Computed values

Calculations on a sheet of GeSSe with r2SCAN (remark: doubtful) yield a conduction band minimum below the vacuum level of 5.5 eV.
Calculations on cubic GaAs (+1.6% uniaxial strain along [110], other dimensions held) with bond-order (force field) (remark: without LO-TO splitting) yield a highest-frequency Γ mode without LO–TO splitting of 300 cm-1. Measurements on unstrained GaAs (F-43m) find a highest zone-centre phonon of 268.2 cm⁻¹ (far-infrared ellipsometry).
Calculations on SnSi2S6 in C2, no. 5 with PW91 yield a harmonic average of the effective mass of holes over crystal directions of 1.741 m₀.
Calculations on Y3Ru in Pnma, no. 62 (-3% biaxial strain in the (001) plane, other dimensions held) with PET-MAD-S 1.6 (machine-learned potential) yield an elastic strain energy of 19.40 meV/atom and a mean in-plane stress (negative in compression) of -4.152 GPa.
With PBE, we obtain for Hf3TaN4 in R-3m, no. 166 a N(E) within ~0.2 eV of E_F of 0.347 states/eV per atom.
Calculations on VAlO3 in R32, no. 155 (+2% uniaxial strain along [11-20]) with PBEsol yield a N(E) within ~0.2 eV of E_F of 0.488 states/eV per atom, a spin polarization around the Fermi energy of 99.99 %, a maximum site-projected spin moment of 1.457 Bohr magnetons, an elastic strain energy of 3.176 meV/atom and a stress along the uniaxial loading direction (positive for tension) of 5.709 GPa.
Calculations on Y3Sc2InN6 in Cm, no. 8 (-2.25% biaxial strain in the (010) plane) with PBEsol yield a volume per atom of 13 Å³ per atom.
With PBEsol, we obtain for Zn4ZrSb2As2 in P4/mmm, no. 123 (-3% biaxial strain in the (001) plane) a volume per atom of 21 Å³ per atom.
Calculations on Ga3P2As in Cc (-2% biaxial strain in the (001) plane) with GFN1-xTB (tight binding) yield an elastic strain energy of 8.316 meV/atom and a mean in-plane stress (negative in compression) of -3.008 GPa.
Calculations on MnAu2 in I4/mmm (+3% biaxial strain in the (001) plane) with PBEsol yield a cell length a of 3.445 angstrom, a mass density of 14.92 g/cm^3, a mean nearest-neighbour distance of 2.763 angstrom, a shortest Mn–neighbor distance in the first coordination shell of 2.796 angstrom and a strain component in the direction normal to (001) of -3.230 %. Measurements on unstrained MnAu2 (I4/mmm) find a = 3.363 Å (293 K, X-ray diffraction). Measurements on unstrained MnAu2 (body-centred tetragonal, I4/mmm) find a density of 15.33 g/cm³ (powder, Debye-Scherrer X-ray diffraction).
With PBE+U, we obtain for Rb3K3NiO4 in P63mc, no. 186 a volume per atom of 21 Å³ per atom.
Calculations on HgB2TiO6 in R-3 with GW (G0W0 from PBEsol) yield a theoretical bandgap of 3.8 eV.
With rev-vdW-DF2, we obtain for WVP2Cl2 in P-6m2, no. 187 (on the lattice of WMoP2Cl2) a theoretical bandgap of 0.0 eV.
Calculations on InGaP2 in Pmn21, no. 31 (-0.75% biaxial strain in the (001) plane) with PBEsol yield a theoretical bandgap of 0.7 eV. In the lab, InGaP2 (phase not stated) shows a band gap of 1.83 eV (p-type).
Calculations on W3MoTe8 in Pm, no. 6 with LDA (remark: doubtful: it includes the strain energy of another functional's geometry) yield an E_form of -0.2 eV/atom.
Calculations on TaMoTe4 in P2/m, no. 10 with r²SCAN+rVV10 yield a mass density of 8.160 g/cm^3, a mean nearest-neighbour distance of 2.753 angstrom, a cell length a of 6.276 angstrom, a unit-cell parameter b of 3.620 angstrom, a c-axis length of 7.052 angstrom and a β (conventional cell) of 90.03 °.
With rev-vdW-DF2, we obtain for GaInBN3 in Cmcm, no. 63 a harmonic average of the effective mass of holes over crystal directions of 0.378 m₀.
With PBE, we obtain for BaSrTi2O6 in P4/mmm, no. 123 (remark: doubtful: it includes the strain energy of another functional's geometry) an E_form of -3.1 eV/atom.
Calculations on CaTiO3 in R3m, no. 160 with GW (G0W0 from PBE) yield a theoretical E_g (direct) of 4.723 eV. Experiment gives CaTiO3 (orthorhombic perovskite, Pnma) a smallest direct gap of 3.5 eV (Gamma-Gamma, approximate).
Calculations on Nb8AsP7 in C2, no. 5 (+3% shear strain between [100] and [010]) with PBE yield a mean nearest-neighbour distance of 2.529 angstrom, a shortest P–neighbor distance in the first coordination shell of 2.508 angstrom and a d_max from P to its first coordination shell of 2.579 angstrom.
With PBEsol, we obtain for AgAuO in Cmme, no. 67 a harmonic average of the effective mass of holes over crystal directions of 0.266 m₀.
With HSE06@PBE, we obtain for K6CdCl8 in Fm-3m, no. 225 a theoretical E_g (direct) of 5.383 eV.
With LDA, we obtain for WMoN2 in Pmm2, no. 25 (-0.5% biaxial strain in the (010) plane) a volume per atom of 10 Å³ per atom.
With PBE+D3(BJ), we obtain for InGaSeTe in Cm, no. 8 a cell length a of 16.78 angstrom, a unit-cell parameter b of 4.056 angstrom, a c-axis length of 6.963 angstrom, a mass density of 5.514 g/cm^3, a mean nearest-neighbour distance of 2.619 angstrom and a β (conventional cell) of 96.33 °.